Formula, Symmetry, experiment, Functional, Result
Rb3SiF7, "P4/mbm, tetragonal", -, DFT-r2SCAN, formation energy -3.33 eV/atom
Ti3VO6, "C2, monoclinic", -, r2SCAN+U+rVV10, calculated least direct gap 0.65 eV
anti-La2O3-type Mg3Sb2, -, volume = 26.18 Å³/atom (diffraction), DFT-r2SCAN, volume 26.1 Å³/atom
CsRb2KS4, "P3m1, trigonal", -, r2SCAN+rVV10, volume 33.9 Å³/atom